Computed values

Task: estimate the r²SCAN result for GaAl3N3As (space group Amm2).
Answer: cell volume per atom 13.2 Å³/atom

Q: What does HSE06 give for Au3Cr (space group Pm-3m, #221) (remark: not the ground state)?
A: The cell volume per atom is 17.4 Å³/atom.

Task: estimate the r2SCAN+rVV10 result for ordered Sn0.1Ge0.3Si0.6 (space group Imm2, #44) (+1.5% biaxial strain in the (100) plane).
Answer: cell volume per atom 22.5 Å³/atom

Task: estimate the MEAM (force field) result for wurtzite AlN (space group P63mc) (-2% uniaxial strain along [0001]).
Answer: cell volume per atom 10.4 Å³/atom
As measured, unstrained AlN (P63mc) has a volume of 10.43 Å³/atom (diffraction).

Q: What does HSE06 give for ZnSr2O3 (space group Immm, #71)?
A: The cell volume per atom is 14.6 Å³/atom.

Task: estimate the r2SCAN+D3(BJ) result for CuSnS3 (space group R-3).
Answer: cell volume per atom 20.7 Å³/atom

Task: estimate the TPSS result for ordered TiPtGe0.5Si0.5 (space group P-4m2, #115) (-2.4% biaxial strain in the (001) plane).
Answer: cell volume per atom 16.9 Å³/atom

Task: estimate the HSE12s result for PdGe (space group P213, #198) (at 15 GPa).
Answer: cell volume per atom 14.2 Å³/atom
In the lab, PdGe (Pnma) at ambient pressure shows a volume of 15.75 Å³/atom (diffraction).

Q: What does PET-OMat-S (machine-learned potential) give for TlBiF6 (space group R-3, #148) (+2.4% biaxial strain in the (10-10) plane)?
A: The cell volume per atom is 20.6 Å³/atom.

Q: What does HSE06 give for Rb4ZnSb2 (space group R-3m)?
A: The cell volume per atom is 48.4 Å³/atom.

Q: What does r²SCAN give for ordered Ta0.2Nb0.8N (space group Amm2, #38)?
A: The cell volume per atom is 10.8 Å³/atom.

Q: What does WC give for K2CsI3 (space group P-3m1, #164)?
A: The cell volume per atom is 47.4 Å³/atom.